{"compound": "Ru4 Sc3 V1", "space_group": "P4/mmm, No. 123", "system": "(110)-oriented surface, 8.8 Å thin film", "method": "PBEsol", "electron work function [eV]": 4.23}
{"compound": "Ag2 Cd1 S4 Si1", "space_group": "Pmn2_1, No. 31", "system": "Nb-for-Ag substitution (Nb_Ag), 1 of 8 replaced", "experimental value": "undoped Ag2 Cd1 S4 Si1 (Pmn21): band gap 2.56 eV (powder, diffuse reflectance)", "method": "HSE06", "computed maximum gap around the Fermi energy [eV]": 0.768, "computed ε(lowest unoccupied) − ε(highest occupied) [eV]": 0.213, "net μ_spin per cell [μ_B]": 3.999, "maximum local spin moment [μ_B]": 2.180}